Computed values

Cl2INa3 (C2/c) | PBE | bulk modulus K 16 GPa
CoK3O4 (Pnma) | r2SCAN+U | bulk modulus K 38 GPa
trigonal lithium hexafluorozirconate | r2SCAN+rVV10 | bulk modulus K 70 GPa
Hf3Se (R3m) | r2SCAN | bulk modulus K 118 GPa
AsNbTi (I4/mmm) | r2SCAN | bulk modulus K 170 GPa
Fe2O12Sb3V (I4_1md) | r2SCAN+U | bulk modulus K 210 GPa
F4OOsRb (C2/m) | r2SCAN+rVV10 | bulk modulus K 48 GPa
sodium indate (R-3m) | r2SCAN | bulk modulus K 105 GPa
Sc2SnF8 (Immm) | r2SCAN+rVV10 | bulk modulus K 50 GPa
GaSiV6 (Pm-3) | r2SCAN | bulk modulus K 193 GPa
B6Cr2Gd (Immm) | r2SCAN | bulk modulus K 237 GPa
sodium hexafluoroniobate (Fm-3m) | r2SCAN | bulk modulus K 26 GPa [measured: bulk modulus 14.6 GPa (high-pressure powder diffraction)]
BiPd4Sn7 (C2/c) | r2SCAN | bulk modulus K 89 GPa
AlB2-type ScZn2 | PBE | bulk modulus K 78 GPa
InIr2PS3 (Ima2) | r2SCAN | bulk modulus K 120 GPa
Heusler Ru2TaGa (Fm-3m) | PBE | bulk modulus K 243 GPa
Ba2Sn (Fm-3m) | r2SCAN+rVV10 | bulk modulus K 21 GPa
GeMnSr (P4/nmm) | r2SCAN | bulk modulus K 47 GPa
lithium aluminium hydride (P-42c) | r2SCAN | bulk modulus K 6 GPa
F6MnNi (R-3) | r2SCAN | bulk modulus K 40 GPa
F4PdSr (I4/mcm) | r2SCAN | bulk modulus K 73 GPa
HfMo4Ta (F-43m) | PBE | bulk modulus K 215 GPa
BeK2S4Si (C2) | r2SCAN | bulk modulus K 21 GPa
PtSiTi (P-62m) | r2SCAN | bulk modulus K 203 GPa
Sc2CoBe2 (Immm) | r2SCAN | bulk modulus K 101 GPa
TiCrAs (I4/mmm) | r2SCAN | bulk modulus K 118 GPa
Co2Sc2Sn (P4/mbm) | r2SCAN | bulk modulus K 98 GPa
alpha-lead tin fluoride (P4/nmm) | r2SCAN+rVV10 | bulk modulus K 38 GPa
SrV2O6 (C2/m) | r2SCAN+rVV10 | bulk modulus K 91 GPa
B4ReV2W (Imm2) | PBE | bulk modulus K 316 GPa
CsCu3O2 (P-3m1) | r2SCAN | bulk modulus K 21 GPa
BiCeF4Th (P6_3mc) | r2SCAN+U | bulk modulus K 99 GPa